tetragonal HfIrGa$_{5}$ (No. 123)
functional: BEEF-vdW
volume: 17.6 Å³/atom

tetragonal CdAg$_{2}$ZrS$_{4}$ (No. 82)
functional: PET-OMat-S (machine-learned potential)
formation energy: -0.72 eV/atom

tetragonal Ag$_{5}$BrI$_{4}$ (No. 139), +2% (110) biaxial strain, out-of-plane dimension fixed
functional: r2SCAN
energy relative to the unstrained cell: 5.570 meV/atom
mean in-plane stress, positive in tension: 1.489 GPa

orthorhombic Sr$_{2}$HfO$_{4}$ (No. 55)
functional: vdW-DF3-opt1
volume: 14.6 Å³/atom

2H-SnS$_{2}$
functional: SCAN+rVV10
calculated band gap: 1.72 eV
measured: band gap 2.22 eV (CdI2 type, single crystal, 300 K, indirect, allowed transitions, optical absorption)

SrCaNCl (R3m)
functional: PBEsol
remark: doubtful
hole mass (harmonic mean over directions): 2.459 m_e

GaSbSeTe2 (C2/m)
functional: optB88-vdW
density of states within about 0.2 eV of the Fermi level: 0.081 states/eV per atom

tetragonal Ti$_{2}$NbIn (No. 123)
functional: r2SCAN
density of states within about 0.2 eV of the Fermi level: 0.955 states/eV per atom
mean Fermi velocity: 3.337 10⁵ m/s
Drude plasma energy (mean over directions): 4.425 eV
Drude plasma energy (in the basal plane): 4.944 eV
Drude plasma energy (along c): 3.140 eV
resistivity times mean free path, ρλ (mean over directions): 10.35 10⁻¹⁶ Ω m²

trigonal BaMoAsO$_{6}$ (No. 149)
functional: PBEsol+U
largest spin moment on one atom: 0.894 μB

rhombohedral LiScPb$_{2}$O$_{6}$ (No. 146), uniaxially strained by -0.8% along [11$\bar{2}$0]
functional: PBEsol
calculated band gap: 1.19 eV

rhombohedral Zr$_{3}$SeS$_{5}$ (No. 146), -0.5% biaxial strain parallel to (0001)
functional: rVV10
energy relative to the unstrained cell: 0.547 meV/atom
mean in-plane stress, positive in tension: -0.747 GPa

Zr5Te (Cmmm), at 8 GPa
functional: rMS-RPBEl
volume: 20.8 Å³/atom

monoclinic In$_{2}$BiSbTe$_{4}$ (No. 10)
functional: PBEsol
volume: 31.5 Å³/atom

SbSeO (I4/mmm)
functional: HSE06
remark: without LO-TO splitting
highest zone-center phonon: 396 cm-1

orthorhombic GeCu$_{2}$O$_{4}$ (No. 70), +1% biaxial strain parallel to (110)
functional: HSE06
volume: 11.1 Å³/atom

trigonal GeSi$_{5}$ (No. 156), -2.25% biaxial strain parallel to (0001)
functional: r2SCAN
energy relative to the unstrained cell: 15.38 meV/atom
mean in-plane stress, positive in tension: -5.497 GPa

hexagonal LaInSi (No. 194)
functional: PBEsol
lowest optical phonon at the zone centre (negative if imaginary): -52.84 cm⁻¹

monoclinic MgZn$_{3}$Te$_{4}$ (No. 6)
functional: HSE06
calculated smallest direct gap: 2.214 eV
measured: MgZn3Te4 (alloy, F-43m): band gap 2.4 eV (UV-vis-NIR transmittance)

ScAuIn5 (P4/mmm)
functional: PBEsol
remark: without LO-TO splitting
highest zone-center phonon: 166 cm-1

C49 HfSi$_{2}$, +1.5% (010) biaxial strain, out-of-plane dimension fixed
functional: HSE06
lowest optical phonon at the zone centre (negative if imaginary): 101.0 cm⁻¹

tetragonal CsRb$_{2}$KH$_{4}$ (No. 123), -4.5% biaxial strain parallel to (001)
functional: HSE06
strain normal to the (001) plane: 1.766 %

AgGaTe2 (I-42d), +1.5% biaxial strain in the (110) plane
functional: PET-OMat-S (machine-learned potential)
remark: without LO-TO splitting
highest zone-center phonon: 186 cm-1

tetragonal Al$_{3}$BN$_{2}$P$_{2}$ (No. 115), P = 8 GPa
functional: r2SCAN
lattice constant a: 3.272 Å
lattice constant c: 9.164 Å
density: 3.076 g/cm³
mean distance to the nearest neighbour: 1.925 Å
shortest distance from N to its first shell of neighbours: 1.899 Å
longest distance from N to its first shell of neighbours: 1.913 Å

orthorhombic Ga$_{3}$AlP$_{2}$N$_{2}$ (No. 38)
functional: PBEsol
remark: without LO-TO splitting
highest zone-center phonon: 545 cm-1

SrNiGeZn2 (Cmcm)
functional: PBEsol
remark: without LO-TO splitting
highest zone-center phonon: 259 cm-1

rhombohedral Rh$_{2}$Cu$_{3}$ (No. 166)
functional: MACE-MPA-0 (machine-learned potential)
bulk modulus: 132 GPa

tetragonal GeSi$_{2}$ (No. 141), uniaxially strained by +1% along [100]
functional: r2SCAN
calculated smallest direct gap: 0.583 eV

tetragonal YNi$_{2}$GeP (No. 107), lattice fixed to that of YRu$_{2}$GeP
functional: PBEsol+DMFT
calculated band gap: 0.00 eV

rhombohedral Sr$_{3}$CaRh$_{6}$Mg$_{2}$ (No. 160)
functional: PET-OMat-S (machine-learned potential)
transverse speed of sound in a polycrystal: 2.105 km/s
elastic Debye temperature: 258.1 K

tetragonal CsRbCa$_{2}$As$_{2}$ (No. 99)
functional: PBEsol
remark: without LO-TO splitting
highest zone-center phonon: 220 cm-1

tetragonal CaTaGe (No. 129)
functional: PET-OMAD-S (machine-learned potential)
lowest optical phonon at the zone centre (negative if imaginary): 118.8 cm⁻¹

trigonal Mg$_{5}$ZnS$_{2}$Te$_{4}$ (No. 156)
functional: PET-OMAD-S (machine-learned potential)
remark: without LO-TO splitting
highest zone-center phonon: 360 cm-1